Within GGA-PBEsol, AsGa₂N₃ (Imm2) (remark: doubtful: the gap is so narrow that the bands may be crossed or inverted) is found to have a theoretical band gap of 0.11 eV.
Within PBE0@PBE, BaSnHf2O6 (Amm2) (+1.5% uniaxial strain along [100]) is found to have a theoretical band gap of 5.17 eV.
CdZnTe2 (P3m1) was studied in HSE06@PBE, where its theoretical band gap equals 1.48 eV.
ReSTe (F-43m) was studied in r²SCAN, where its theoretical band gap equals 0.22 eV.
intermetallic ZnCu₂ (I4/mmm) (lattice fixed to that of MgCu₂) was studied in GGA-PBE, where its theoretical band gap equals 0.00 eV.
Ni3Pb2S2 (R-3m) (+3% biaxial strain in the (0001) plane, other dimensions held) was studied in LDA, where its theoretical band gap equals 0.00 eV.
ordered Zn₀.₅Hg₀.₅I₂ (P-4m2) was studied in PBE0, where its theoretical band gap equals 3.17 eV.
Within r2SCANh, La2ScLuO6 (Pm) (on the lattice of La2YLuO6) is found to have a theoretical band gap of 5.13 eV.
Within GGA-PBEsol, NiCO3 (R-3c) (+0.5% biaxial strain in the (0001) plane) is found to have a theoretical band gap of 1.46 eV.
ordered ZnS₀.₅Se₀.₅ (P-4m2) (+2.4% axial strain in the [001] direction) was studied in PBEsol+U, where its theoretical band gap equals 1.56 eV.
In the lab, InGaZnO4 (R-3m) shows a band gap of 3.5 eV (single crystal). Within RPBE, the indium gallium zinc oxide InGaZnO₄ (R3m) is found to have a theoretical band gap of 1.23 eV.
Within GGA-PBE, the platinum lead silicide Pt₄Pb₃Si₃ (P-6m2) is found to have a theoretical band gap of 0.00 eV.
the yttrium aluminum oxide Y₃AlO₆ (Cm) (under 4 GPa) was studied in RPBE, where its theoretical band gap equals 3.92 eV.
gamma′-Ni₄N (biaxially strained by -0.5% in the (110) plane) was studied in LDA (VWN), where its theoretical band gap equals 0.00 eV.
Measurements on HfO2 (phase not stated) find a band gap of 5.8 eV (approximate). cubic HfO₂ was studied in HSE06@PBE, where its theoretical band gap equals 5.64 eV.
As measured, unstrained TiAl (phase not stated) has a band gap of 0 eV (metallic, no gap). Within LDA, intermetallic TiAl (P-6m2) ((11-20)-plane biaxial strain: +1.6%, cell clamped out of plane) is found to have a theoretical band gap of 0.00 eV.
A nanosheet of niobium sulfide NbS₂ (+3% in-plane uniaxial strain perpendicular to the shortest lattice vector) was studied in LDA, where its theoretical band gap equals 0.00 eV.
Within GGA-PBEsol, a sheet of Ta2NiS5 is found to have a theoretical band gap of 0.00 eV.
As measured, unstrained ScN (Fm-3m) has a band gap of 0.9 eV. B1 ScN (biaxially strained by +3.6% in the (001) plane) was studied in r2SCANh, where its theoretical band gap equals 0.87 eV.
Cd₂Zn₆S₅Se₃ (P3m1) (biaxially strained by +1.5% in the (11-20) plane) was studied in GGA-PBE, where its theoretical band gap equals 0.69 eV.
When Eu2CuO4 (I4/mmm) is measured, the band gap is 1.7 eV. T′-Eu₂CuO₄ was studied in PW91, where its theoretical band gap equals 0.00 eV.
Within PBE0@PBE, TlBiTe2 (R-3m) is found to have a theoretical band gap of 0.96 eV.
Within PBE+D3(BJ), Ta₂W₂S₅Se₃ (Cm) (biaxially strained by +1.5% in the (100) plane) is found to have a theoretical band gap of 0.00 eV.
the lanthanum iron zirconium sulfide La₂FeZrS₆ (Fm-3m) (lattice fixed to that of La₂FeTiS₆) was studied in PW91, where its theoretical band gap equals 0.00 eV.
Within HSE06@PBE, the sodium lithium tantalum oxide NaLiTa₂O₆ (R3) (+1.5% axial strain in the [0001] direction) is found to have a theoretical band gap of 5.18 eV.
Experimentally, GaN (wurtzite, P63mc) has a band gap of 3.5 eV. the gallium nitride GaN (P6₃/mmc) was studied in GGA-PBE, where its theoretical band gap equals 1.29 eV.
Within GGA-PBEsol, the cobalt hafnium zirconium silicide Co₄HfZrSi₄ (Cmmm) (+6.75% [001]/[100] shear strain) is found to have a theoretical band gap of 0.00 eV.
A nanosheet of ordered W₀.₅Mo₀.₅Te₂ (biaxially strained in plane by +1%) was studied in PBE0@PBE, where its theoretical band gap equals 2.26 eV.
In2PSb (P-4m2) was studied in RPBE, where its theoretical band gap equals 0.00 eV.
Within GGA-PBEsol, intermetallic Mo₃Ru₃Al₅ (Cm) ((001)-plane biaxial strain: +2.4%, cell clamped out of plane) is found to have a theoretical band gap of 0.00 eV.
Within HSE, ordered Cd₀.₆Hg₀.₄S (I-4m2) is found to have a theoretical band gap of 1.37 eV.
GaAl₃PSbAs₂ (Amm2) was studied in HSE06@PBE, where its theoretical band gap equals 1.31 eV.